DFT results

Task: estimate the PBEsol result for Mg2Cd3S5 in R3m (remark: without LO-TO splitting).
Answer: ω_max(Γ) 383 cm⁻¹

Q: What does PET-OMAD-S (machine-learned potential) give for ordered InP0.5As0.5 in C2/m?
A: The formation energy per atom is -0.1 eV/atom.

Q: What does r²SCAN give for MgCdB4C4 in P2/m?
A: The orientationally averaged effective hole mass (harmonic average) is 0.931 m₀.

Q: What does PBEsol give for the molybdenum nitride Mo2N in I4_1/amd?
A: The wavenumber of the lowest-lying optical phonon at the Brillouin zone centre (negative if imaginary) is -51.84 cm⁻¹.

Task: estimate the r²SCAN result for Ga5P2As2Sb in R3m (at 6 GPa).
Answer: dilatation ΔV/V -6.860 %

Q: What does PET-OMAD-S (machine-learned potential) give for Sr6N2BiSb in Fm-3m?
A: The V/N is 27 A^3/atom.

Q: What does MACE-MPA-0 (machine-learned potential) give for ordered Ba3.5Ca0.5Cd in P1?
A: The formation energy per atom is -0.1 eV/atom.

Task: estimate the LDA+SOC result for intermetallic MgAuCu2 in I-4m2.
Answer: density of states N(E) averaged over approximately EF ± 0.2 eV 0.305 states/eV per atom and mean Fermi velocity ⟨vF⟩ 10.50 10⁵ m/s

Task: estimate the r2SCAN+rVV10 result for PdAu5 in Cmmm.
Answer: formation energy per atom -0.1 eV/atom

Q: What does HSE06 give for Sc2SiAl in Pmma (at the lattice parameters of Sc2GaAl)?
A: The calculated bandgap is 0.0 eV.

Task: estimate the PBE0 result for BaTiS3 in R-3c.
Answer: calculated bandgap 1.3 eV
In the lab, BaTiS3 (hexagonal room-temperature phase, P63cm) shows a band gap of 0.3 eV (300 K, scanning tunnelling spectroscopy).

Task: estimate the AM05 result for TaNO in C2/m.
Answer: V/N 13 A^3/atom
Experimentally, it has a volume of 13.51 Å³/atom (diffraction).